DFT results

With SCAN, we obtain for B1 KI an electron effective mass of 0.34 m0. Measurements on KI (Fm-3m) find an electron mass of 0.4 m_e (band mass, cyclotron resonance). With PBE, we obtain for a two-dimensional (2D) nanosheet of SnSSe a mean distance to the closest neighbouring atom of 2.646 Å, a vertical height h between the lowest and highest atoms of 3.327 Å, an a of 3.786 Å, a unit cell dimension b of 19.63 Å and a mean Sn-site bond distance (CN = 6) of 2.672 Å. With PBE, we obtain for trigonal SnSi2 (P-3m1) a density ρ of 3.835 g cm⁻³, a mean distance to the closest neighbouring atom of 2.434 Å, an a of 4.147 Å, a c of 10.17 Å and a mean Sn-site bond distance (CN = 4) of 2.642 Å. Calculations on α-quartz SiO2 (P3221) (-1% uniaxial strain along [11-20]) with Vashishta (force field) yield an E(ε) − E(0) of 0.235 meV atom⁻¹ and a tension-positive uniaxial stress of -0.604 GPa. Calculations on MoSi2-type AlAu2 with PBE yield a N(E) within ~0.2 eV of EF of 0.254 states/eV per atom and an average electron speed at the Fermi level of 11.75 10⁵ m/s. Calculations on monoclinic Cd3ZnSe4 (P21) (uniaxial [001] strain of +1%) with HSE06@PBE yield a calculated band gap of 1.6 eV. With PET-OMAD-S (machine-learned potential), we obtain for trigonal GaAlPSb (P3m1) (+3% (0001) biaxial strain) a mean atomic volume of 26 A^3/atom. Calculations on orthorhombic WMoIrAg (Pmm2) with PET-OMat-S (machine-learned potential) yield a lowest optical phonon frequency at Γ (imaginary shown as negative) of 85.83 cm^-1. Calculations on orthorhombic Ge3Si2C (Imm2) (uniaxial [001] strain of +1.5%) with LDA yield a distance from carbon to the furthest atom in its first coordination sphere of 1.878 Å and a mean transverse normal strain of -0.434 %. Calculations on orthorhombic GeS (Cmcm) with rev-vdW-DF2 yield a mean atomic volume of 20 A^3/atom. Experiment gives GeS (Pnma) a volume of 20.48 Å³/atom (diffraction). With PET-MAD-S 1.6 (machine-learned potential), we obtain for monoclinic TaSnPt2Te8 (P2/m) a mean atomic volume of 29 A^3/atom. Calculations on orthorhombic MgCd2Zn2Te5 (Imm2) with LDA yield a calculated band gap of 1.1 eV. With rev-vdW-DF2, we obtain for a sheet of NbW2S5Se (-1.5% uniaxial strain along a shortest lattice vector) a N(E) within ~0.2 eV of EF of 0.375 states/eV per atom, an E(ε) − E(0) of 3.055 meV atom⁻¹ and a 2D uniaxial stress σ (positive in tension) of -2.018 N/m. Calculations on tetragonal RuTl2 (I41/amd) with PET-OMat-S (machine-learned potential) yield a mean atomic volume of 25 A^3/atom. Calculations on rhombohedral Al2O3 (R3m) with PBE (remark: doubtful: it includes the strain energy of another functional's geometry) yield a relative total energy (C2/m phase taken as zero) of 81.51 meV atom⁻¹. Calculations on tetragonal Ba2BiTaO6 (P4/mmm) with PBE yield a mean atomic volume of 16 A^3/atom. With LDA, we obtain for Si2CGe (P3m1) (-1% biaxial strain in the (0001) plane) a calculated band gap of 0.0 eV. Calculations on B1 HfN with PBEsol yield a N(E) within ~0.2 eV of EF of 0.302 states/eV per atom. With PBEsol, we obtain for tetragonal TiNbCo6 (P4/mmm) (uniaxial [001] strain of +2%) an a of 3.533 Å, a c of 7.232 Å, a density ρ of 9.094 g cm⁻³, a mean distance to the closest neighbouring atom of 2.498 Å, a shortest center-to-vertex distance in the Ti coordination polyhedron of 2.498 Å and a distance from titanium to the furthest atom in its first coordination sphere of 2.509 Å. With SevenNet-0+D3(BJ) (machine-learned potential), we obtain for orthorhombic Cs3Na3O2Br2 (Fmmm) a lowest optical phonon frequency at Γ (imaginary shown as negative) of -49.76 cm^-1. With GW (G0W0@PBEsol), we obtain for half-Heusler LiMgP (F-43m) a calculated band gap of 2.4 eV. When it is measured, the band gap is 2.3 eV (cubic MgAgAs type (C1b, half-Heusler), powder, 300 K, UV-Vis diffuse reflectance). Calculations on monoclinic YScAl2O6 (P21/c) with PBE yield a calculated minimum direct energy gap of 3.329 eV. Calculations on WC-type MoN (P-6m2) with optB86b-vdW yield a calculated band gap of 0.0 eV. Measurements on MoN (P63mc) find a band gap of 0 eV (a metal, no gap). Calculations on orthorhombic Ti3SiO8 (Cmmm) (applied [010]–[100] shear of +3.6%) with GFN1-xTB (tight binding) yield a harmonic average of the effective mass of holes over crystal directions of 0.952 m0, an E(ε) − E(0) of 2.441 meV atom⁻¹ and a shear stress τ of 2.443 GPa.